Computed values

compound	space group	system	method	remark	calculated E$_{g}$^dir [eV]	observed
Rb$_{2}$CaSe$_{2}$O$_{8}$	#166	using the Rb$_{2}$PbSe$_{2}$O$_{8}$ cell parameters	DSH	-	8.526	-
SeO2	P21	-	mTASK	-	4.120	-
cubic CdSe	#216	+2.25% uniaxial deformation along [111]	PBEsol	-	0.417	unstrained CdSe (sphalerite, F-43m): band gap = 1.7 eV (300 K, direct)
Ca$_{4}$TeSF$_{4}$	#65	-	LDA	-	2.578	-
Cd$_{6}$ZrO$_{8}$	#225	at 2 GPa	GW (G0W0 from r2SCAN)	-	1.335	-
ordered Hg$_{0.5}$Zn$_{0.5}$Se$_{0.5}$Te$_{0.5}$	#31	-0.5% uniaxial deformation along [100]	r²SCAN	doubtful: the gap is so narrow that the bands may be crossed or inverted	0.084	-
SnGe2Si13	P-42m	-	B1WC	-	0.952	-
CuAg$_{3}$Cd$_{2}$Ge$_{2}$S$_{2}$Te$_{6}$	#1	at 4 GPa	HSE06	-	1.026	-
HfO$_{2}$	#60	+1.5% axial strain along [001] at fixed cross-section	MS-PBEl	-	4.965	unstrained HfO2 (monoclinic, P21/c): smallest direct gap = 5.61 eV (powder, 300 K, diffuse reflectance)
ordered ZnSiAs$_{1.5}$P$_{0.5}$	#5	-	HSE06	-	1.814	-
K$_{5}$PtCuO$_{2}$	#123	using the K$_{5}$PtAuO$_{2}$ cell parameters	HSE06	-	0.868	-
ordered Zn$_{0.5}$Cd$_{0.5}$Te	#115	-3% uniaxial deformation along [110]	rSCAN	-	1.252	-